PET-OMAD-S (machine-learned potential) gives TiWSiGe (space group #25) a Hill-averaged shear modulus GH of 67.13 GPa, a VRH-averaged elastic modulus E of 178.2 GPa, a Poisson's ratio from the Hill-averaged bulk and shear moduli of 0.327, a speed of sound (longitudinal, polycrystalline) of 5.302 km s⁻¹, a polycrystalline shear wave velocity of 2.687 km s⁻¹ and a Debye temperature from elastic constants of 364.9 K.
DFT (PBEsol) predicts that Ti2GaAl (space group Cmmm) has a formation energy per atom of -0.5 eV atom⁻¹.
DFT (PBEsol) predicts that PbSi2C3 (space group P3m1) has an a-axis lattice constant of 3.284 angstrom, a lattice constant c of 8.168 angstrom, a D_calc of 6.516 g/cm³ and an average distance from each atom to its closest neighbor of 1.928 angstrom.
DFT (PBE) gives LaLuAl2O6 (space group #44) ((100) plane strained biaxially by -1.5%, remaining dimensions unchanged) an electron band mass of 0.75 m0.
SevenNet-0 (machine-learned potential) predicts that ScAlN2 (space group P4/mmm) (remark: without LO-TO splitting) has a maximum zone-center phonon frequency (no LO-TO splitting) of 647 cm^-1.
PBE+D3(BJ) predicts that Ga2TeSe (space group #187) (under 2 GPa) has an atomic volume of 26 Å³/atom.
DFT (LDA) predicts that a nanosheet of InS has a directionally averaged hole effective mass (harmonic mean) of 2.576 m0.
hybrid DFT (HSE06) gives Hf3TiO8 (space group #115) a calculated direct band gap of 3.835 eV.
DFT (PBEsol) predicts that Sc2GaAlO6 (space group #146) (remark: doubtful) has a directionally averaged hole effective mass (harmonic mean) of 1.971 m0.
DFT (PBE) predicts that MgZnSi2O6 (space group #146) has a calculated direct band gap of 4.802 eV.
DFT (LDA) predicts that CoSn (space group #221) has a density of electronic states g(E) within roughly 0.2 eV on either side of the Fermi level of 1.061 states/eV per atom, an average band velocity magnitude at EF of 2.451 10⁵ m/s, a near-EF spin polarization of -46.29 %, a maximum local spin moment of 0.406 μ_B, a Hill-averaged shear modulus GH of 33.38 GPa and a VRH-averaged elastic modulus E of 93.74 GPa.
DFT (r2SCAN) predicts that LaCoPtSi2 (space group #119) has a calculated energy gap of 0.0 eV.
WC predicts that fcc Pt has a density of electronic states g(E) within roughly 0.2 eV on either side of the Fermi level of 1.874 states/eV per atom and an average band velocity magnitude at EF of 4.103 10⁵ m/s.
When BaSnO3 (Pm-3m) is measured, the band gap is 3.0 eV (cubic perovskite, indirect, approximate). DFT (PBE) gives cubic perovskite BaSnO3 a calculated energy gap of 0.9 eV.
DFT (r2SCAN) gives BaWO3 (space group #221) an atomic volume of 13 Å³/atom.
PBE+D3(BJ) gives NbW3Se6Te2 (space group #6) (+1.6% [010] uniaxial strain) (remark: doubtful) a density of electronic states g(E) within roughly 0.4 eV on either side of the Fermi level of 0.275 states/eV per atom.
DFT (PBEsol) gives SnGe2S3 (space group #12) (remark: doubtful: it includes the strain energy of another functional's geometry) a formation energy per atom of -0.3 eV atom⁻¹.
DFT (LDA) predicts that ZrMoSi4 (space group #3) (+0.8% [001] uniaxial strain) has a calculated energy gap of 0.0 eV.
DFT (LDA) gives PbTiCSn (space group #25) (under 1 GPa) (remark: doubtful) an average band velocity magnitude at EF of 4.007 10⁵ m/s.
RPBE predicts that GeSi3O8 (space group #143) has an electron band mass of 1.51 m0.
DFT (r2SCAN) predicts that PbTi2ZrO6 (space group #121) has a density of electronic states g(E) within roughly 0.2 eV on either side of the Fermi level of 0.362 states/eV per atom, a near-EF spin polarization of 87.36 % and a maximum local spin moment of 0.668 μ_B.
DFT (PBE) predicts that TmVO4 (space group I41/amd) (-2% uniaxial strain along [110]) (remark: doubtful: the gap is so narrow that the bands may be inverted) has an electron band mass of 6.81 m0.
DFT (r2SCAN) gives Cr2MnAl3O9 (space group #4) a net magnetic moment μ of 0.3 μ_B/atom.
PET-MAD-S 1.6+D3(BJ) (machine-learned potential) predicts that AlBNSb (space group P-6m2) has a Hill-averaged shear modulus GH of 28.37 GPa, a VRH-averaged elastic modulus E of 74.47 GPa, an elastic constant C11 of 333.5 GPa, an elastic constant C12 of 148.1 GPa, an elastic constant C13 of 4.57 GPa and an elastic constant C33 of 22.05 GPa.
MACE-MPA-0 (machine-learned potential) gives LaFePtGa2 (space group #119) an elastic constant C44 of 30.11 GPa.
Experimentally, CdSe (P63mc) has a bulk modulus of 53 GPa (wurtzite). PET-OMAD-S (machine-learned potential) predicts that wurtzite CdSe (space group P63mc) has a compression modulus of 51 GPa.
DFT (PBE) gives GaVC2 (space group #186) (remark: doubtful) an electron band mass of 1.41 m0.
HSE06@PBE gives SnGeSi2O8 (space group #6) (+2% (001) biaxial strain) a calculated direct band gap of 3.951 eV.
SevenNet-l3i5 (machine-learned potential) gives Sn3Ge5 (space group #156) an atomic volume of 28 Å³/atom.
Stillinger-Weber (force field) predicts that Hg2SSe (space group Cm) has a compression modulus of 59 GPa.
DFT (LDA) predicts that GeSiO4 (space group Pc) has an electron band mass of 0.52 m0.
In the lab, CdIn2S4 (Fd-3m) shows a smallest direct gap of 2.62 eV (300 K, absorption). HSE06@PBE predicts that spinel CdIn2S4 has a calculated direct band gap of 2.022 eV.